Computed values

Within r²SCAN, tetragonal IrLaAs (space group I4₁md) is found to have a lattice parameter a of 4.220 Å, a length of lattice vector c of 14.94 Å, a density of 10.14 g cm⁻³, an average nearest-neighbour interatomic distance of 2.710 Å and a mean La–neighbor distance (12 nearest neighbors) of 3.243 Å. Within MVS, hexagonal Ga₂Ti₄GeC (space group P6̄m2) (superlattice, 2/2 stacking) is found to have a density of states within about 0.4 eV of the Fermi energy of 0.597 states/eV per atom. NdCo2Cd (space group Pmma) was studied in PET-OMat-S (machine-learned potential), where its VRH shear modulus G equals 38.41 GPa, its E_VRH equals 98.95 GPa, its highest phonon frequency at q = 0 for the cell used in the calculation equals 239.0 cm-1, its Poisson's ratio (Hill) equals 0.288, its isotropic aggregate VP equals 3.960 km s⁻¹ and its polycrystalline transverse sound velocity equals 2.161 km s⁻¹. Within r²SCAN, monoclinic PtIrCaSiGe (space group P2₁/m) (superlattice, 2/2 stacking) is found to have a density of states within about 0.4 eV of the Fermi energy of 0.333 states/eV per atom. Within r²SCAN, trigonal CdAgScP₂ (space group P3m1) is found to have an electron band mass of 0.60 m₀. Within HSE06, orthorhombic InSe (indium monoselenide) (space group Pnnm) is found to have an onset of the high-absorption region (α ≥ 10/μm) of 2.207 eV, a reflectance at 589 nm of 35.13 %, a refractive index at a wavelength of 589 nm of 3.897, an extinction coefficient κ (λ = 589 nm) of 0.222, a refractive index at a wavelength of 193 nm of 1.746 and an extinction coefficient κ (λ = 193 nm) of 2.075. Within HISS, tetragonal Ga₂CoMgSr (space group P4/mmm) is found to have a calculated VBM–CBM gap of 0.0 eV. Within PBEsol, hexagonal ordered ScCu₂Al₁.₅Ga₁.₅ (space group P6/mmm) (superlattice, 1/1 stacking) is found to have a heat of formation of -0.3 eV/atom. hexagonal Al₂Np (space group P6/mmm) was studied in MACE-MPA-0 (machine-learned potential), where its heat of formation equals -0.1 eV/atom. TaTiNb4Mo6 (space group Cmmm) (1 + 1 superlattice) was studied in r²SCAN, where its density equals 9.852 g cm⁻³, its average nearest-neighbour interatomic distance equals 2.771 Å, its lattice parameter a equals 4.530 Å, its cell length b equals 13.63 Å, its length of lattice vector c equals 6.420 Å and its mean Ti–neighbor distance (8 nearest neighbors) equals 2.780 Å. Within HSE06, a sheet of GeSb2Se4 is found to have a calculated Eg^dir of 0.656 eV. In the lab, Mn2CoIn (F-43m) shows a saturation moment per atom of 0.475 μB (polycrystal, 5 K, SQUID). Mn2CoIn (space group F-43m) was studied in MS2 (remark: not the ground state), where its net magnetization equals 2.0 Bohr magnetons per atom. Within PBEsol, PrFeGe2 (space group Cmcm) is found to have a net magnetization of 0.5 Bohr magnetons per atom. Pd4Si (space group Cmmm) was studied in SOGGA, where its volume per atom equals 15 Å³/atom. Within mBEEF, orthorhombic ordered Zr₀.₅Ti₀.₅MnCo (space group Imm2) (superlattice, 1/1 stacking) (remark: doubtful: it includes the strain energy of another functional's geometry) is found to have a heat of formation of -0.2 eV/atom. orthorhombic AgPtIr₂W₂Mo₂ (space group Pmm2) (superlattice, 1/1 stacking) was studied in SevenNet-0 (machine-learned potential), where its bulk modulus B0 equals 314 GPa.